Computed values

| formula | space group | system | theory | remark | result | lab value |
|---|---|---|---|---|---|---|
| Ir2CoNiAl4 | P4/mmm | - | r²SCAN | - | DOS within ~0.2 eV of EF 0.333 states/eV per atom; degree of spin polarisation around EF 32.03 %; max. atomic spin moment ms 0.911 μ_B | - |
| ZrWTe₈ | P422 | - | GGA-PBEsol | without LO-TO splitting | top zone-centre optical mode 208 cm⁻¹ | - |
| Al₅P₃As₂ | R3m | - | HSEsol | - | calculated direct band gap 2.868 eV | - |
| LaYH₆O₆ | P6̄ | -1.2% biaxial strain in the (0001) plane | GGA-PBE | - | calculated direct band gap 3.832 eV | - |
| SnSi₃ | P2/m | - | GGA-PBEsol | doubtful: the gap is so narrow that the bands may be crossed or inverted | calculated band gap 0.08 eV | - |
| MgZnO2 | P3m1 | -3% uniaxial strain along [0001], other dimensions held | rigid-ion Morse (force field) | - | strain energy Es 4.674 meV/atom; uniaxial stress (tension positive) -4.088 GPa | - |
| Te₂MoO₉ | Cmmm | - | GGA-PBEsol | - | mass density 4.650 g/cm3; mean distance to the closest neighbouring atom 1.904 angstrom; unit-cell edge length c 3.808 angstrom | - |
| MnFe₂ | Fmmm | -4.5% biaxial strain in the (001) plane, other dimensions held | GGA-PBE | - | net magnetization 1.61 μ_B/atom | - |
| WMoSe₃Te | - | 2D sheet, -0.75% uniaxial strain along a shortest lattice vector | GGA-PBEsol | - | a-axis lattice constant 3.296 angstrom; lattice parameter b 5.754 angstrom; mean distance to the closest neighbouring atom 2.548 angstrom; out-of-plane distance between the outermost atoms 3.552 angstrom; minimum first-shell coordination distance d_min of Mo 2.517 angstrom; maximum distance from Mo to its first-shell neighbors 2.687 angstrom | - |
| BaAl₂HfO₆ | R32 | - | RPBE | - | electron band mass 0.57 m₀ | - |
| palladium(II) metaarsenate (PdAs₂O₆) | P3̄1m | on the lattice of NiAs2O6 | GGA-PBEsol | - | C33 282.1 GPa; C44 19.15 GPa; polycrystalline Poisson's ratio ν (Hill average) 0.413; speed of sound (longitudinal, polycrystalline) 6.791 km s⁻¹; polycrystalline transverse sound velocity 2.609 km s⁻¹; θD^el 412.7 K | - |
| HgMg₂S₂Se | P3m1 | - | LDA | doubtful | lowest zone-center optical phonon frequency (negative if imaginary) 29.10 cm⁻¹ | - |
| Fe₂PtNi | Pmmm | +0.8% biaxial strain in the (010) plane | LDA | - | DOS within ~0.2 eV of EF 0.747 states/eV per atom; mean magnitude of the group velocity on the Fermi surface 3.416 10⁵ m/s; degree of spin polarisation around EF -28.09 %; max. atomic spin moment ms 2.579 μ_B | - |
| Cu₂SiO₄ | I4̄2m | - | r²SCAN | not the ground state | heat of formation -1.64 eV atom⁻¹ | - |
| KCu₃S₂ | C2/m | - | HSE03 | - | calculated direct band gap 1.452 eV | band gap 1.46 eV (powder, UV-vis absorption) |
| Fe₂NiSn | Ama2 | - | PET-OMat-S (machine-learned potential) | - | K0 115 GPa | - |
| GaAl₂P₃ | Cm | +1.5% uniaxial strain along [001] | GFN1-xTB (tight binding) | - | cell volume per atom 22.0 Å^3/atom | - |
| RbN₂ | I4/mmm | -1.5% biaxial strain in the (100) plane | PET-OMat-S (machine-learned potential) | - | lowest zone-center optical phonon frequency (negative if imaginary) 134.5 cm⁻¹ | - |
| ZrSn₃O₈ | P2 | - | GGA-PBE | - | heat of formation -2.03 eV atom⁻¹ | - |
| HfVMo₂ | P2/m | - | GGA-PBE | - | DOS within ~0.2 eV of EF 1.102 states/eV per atom; mean magnitude of the group velocity on the Fermi surface 3.936 10⁵ m/s | - |
| PbSnSeTe | P4/mmm | - | vdW-DF-cx | - | cell volume per atom 31.0 Å^3/atom | - |
| Ca2TiMnO6 | P4/mmm | at 12 GPa | revPBE | not the ground state | max. atomic spin moment ms 2.216 μ_B | - |
| VSe2 | P-3m1 | - | HSEsol | - | net magnetization 0.00 μ_B/atom | - |
| Zn2BiNbN4 | Pm | +0.75% biaxial strain in the (010) plane | GGA-PBE | - | calculated direct band gap 1.122 eV | - |